First-principles data

Compound & Space group & System & Functional & Result & experiment \\
\hline
rhombohedral GaGeSe & R-3m, rhombohedral & - & HSE06 & computed smallest valence-to-conduction band separation at the same k-point 1.10 eV & - \\
monoclinic ZrO & C2/m, monoclinic & - & r2SCAN & volumetric mass density 6.52 g/cc; energy above the convex hull of competing phases 208 meV per atom; cohesion energy 6.96 eV atom⁻¹; electronic DOS g(E$_{F}$) 0.18 per eV per atom & - \\
Tl2WO6 & P42/mnm & (101) surface & r2SCAN & specific surface energy 0.77 J/m^2 & - \\
triclinic ErY$_{2}$CuO$_{6}$(1-10) slab & P-1, triclinic & - & r2SCAN & specific surface energy 0.97 J/m^2 & - \\
triclinic Pt$_{8}$Ge$_{5}$As$_{3}$Se$_{8}$ & P1, triclinic & - & r2SCAN & magnetization M 0.00 μB/atom & - \\
orthorhombic ordered In$_{0.25}$Al$_{0.75}$P & Pmc2$_{1}$, orthorhombic & - & evGW0 from r2SCAN & evGW0 direct band gap 2.97 eV & - \\
calcium gold nitride (Ca₂AuN) & R3̄m & - & r2SCANh & magnetization M 0.00 μB/atom & - \\
PtHgCd2 & Fm-3m & - & r2SCAN+rVV10 & magnetization M 0.00 μB/atom & - \\
orthorhombic CaYScO$_{4}$ & Pnma, orthorhombic & - & r2SCAN & bulk modulus 126 GPa & - \\
L21 Cu$_{2}$TiIn & - & - & HSE06 & V/N 15.1 Å³/atom & volume 15.05 Å³/atom (diffraction) \\
monoclinic Ba$_{4}$P$_{2}$S(010) slab & Cc, monoclinic & - & r2SCAN+rVV10 & specific surface energy 0.75 J/m^2 & - \\
Ca4Pt7Ga6 & Im-3m & (100) surface & r2SCAN & specific surface energy 1.25 J/m^2 & - \\